crystal & space group & system & expt. & method & remark & highest phonon wavenumber at q = 0 (without LO–TO splitting) [cm-1] \\
\hline
LuF$_3$ & P-3m1, #164 & [0001] axis strained uniaxially by -2.4% & unstrained LuF3 (Pnma): highest zone-centre phonon = 528 cm⁻¹ (295 K, polarized Raman) & PBE+D3 & doubtful; without LO-TO splitting & 506 \\
MgZnSn$_2$O$_6$ & R3, #146 & - & - & SevenNet-0 (machine-learned potential) & without LO-TO splitting & 585 \\
GeBi$_4$Te$_7$ & P-3m1, #164 & at 2 gigapascals & - & rVV10 & without LO-TO splitting & 145 \\
ZnMgFeH$_6$ & F-43m, #216 & - & - & MACE-MPA-0+D3(BJ) (machine-learned potential) & without LO-TO splitting & 1930 \\
AlSb & - & - & highest zone-centre phonon = 319 cm⁻¹ (infrared reststrahlen reflectivity) & DFT (PBEsol) & without LO-TO splitting & 310 \\
Ru & - & +2.25% [0001]/[1-100] shear strain & - & GFN1-xTB (tight binding) & without LO-TO splitting & 205 \\
La$_2$Co$_3$Cu$_3$ & Pmmm, #47 & - & - & PET-OMat-S (machine-learned potential) & without LO-TO splitting & 197 \\
AlN & - & at 9 gigapascals & AlN (F-43m): highest zone-centre phonon = 646 cm⁻¹ (film, infrared spectroscopic ellipsometry) & DFT (PBE) & without LO-TO splitting & 742 \\
TaPt$_2$Si$_3$ & Pmc2$_1$, #26 & - & - & PET-OMat-S (machine-learned potential) & without LO-TO splitting & 390 \\
B2 AuZn & Pm-3m & +2% biaxial strain in the (001) plane, other dimensions held & - & DFT (PBEsol) & without LO-TO splitting & 128 \\
zinc blende GaN & - & - & highest zone-centre phonon = 552 cm⁻¹ & rev-vdW-DF2 & without LO-TO splitting & 530 \\
CdZn$_4$S$_5$ & R3m, #160 & - & - & SevenNet-l3i5+D3(BJ) (machine-learned potential) & without LO-TO splitting & 338 \\
IrNiSi2 & P4mm & - & - & PET-OMat-S (machine-learned potential) & without LO-TO splitting & 394 \\
chalcopyrite AgInS2 & I-42d & -2% biaxial strain in the (110) plane & - & SevenNet-l3i5 (machine-learned potential) & without LO-TO splitting & 304 \\
ZrPtS$_4$ & - & two-dimensional (2D) nanosheet & - & DFT (PBE) & without LO-TO splitting & 321 \\
IrCoSi$_4$ & P4/mmm, #123 & - & - & DFT (PBE) & without LO-TO splitting & 392 \\